Compound & Space group & Case & Method & Remark & Result & lab value \\
\hline
hcp Ar & - & - & HSE06+D3 & - & density 1.560 g/cm³; mean distance to the nearest neighbour 3.918 Å; lattice constant a 3.918 Å; mean distance from the Ar site to its 12 nearest neighbours 3.918 Å & a = 3.76, c = 6.141 Å (β, hP2, below 83.8 K); Ar (fcc, Fm-3m): density = 1.77 g/cm³ \\
MnCoBi3 & Cmmm & - & PBEsol & - & longest distance from Co to its first shell of neighbours 2.721 Å & - \\
ScRhIn5 & P4/mmm & +1% uniaxial strain along [100], other dimensions held & PBEsol & - & theoretical band gap 0.0 eV & - \\
wolframite-type O$_4$ScTa & - & +2.4% strain along [010], no Poisson relaxation & SCAN & doubtful & electron effective mass 1.65 electron masses & - \\
tetragonal Al$_2$Co$_3$Ga & I4/mmm, No. 139 & I4/mmm ordering, 67% unlike pairs & N12 & - & formation energy -0.7 eV per atom & - \\
rhombohedral Cd$_5$Hg$_2$Te$_7$ & R3m, No. 160 & +3% biaxial strain parallel to (0001) & PET-MAD-S 1.6 (machine-learned potential) & - & energy relative to the unstrained cell 12.98 meV/atom; mean in-plane stress, positive in tension 1.953 GPa & - \\
tetragonal GeS$_2$ & P4$_2$/nmc, No. 137 & uniaxial strain ε = +1% along [001] & HSE06+D3 & - & volume 23 Å³ per atom & unstrained GeS2 (I-42d): volume = 22.88 Å³/atom (diffraction) \\
rhombohedral Al$_3$As$_4$B$_5$N$_4$ & R3m, No. 160 & - & WC & - & theoretical band gap 0.0 eV & - \\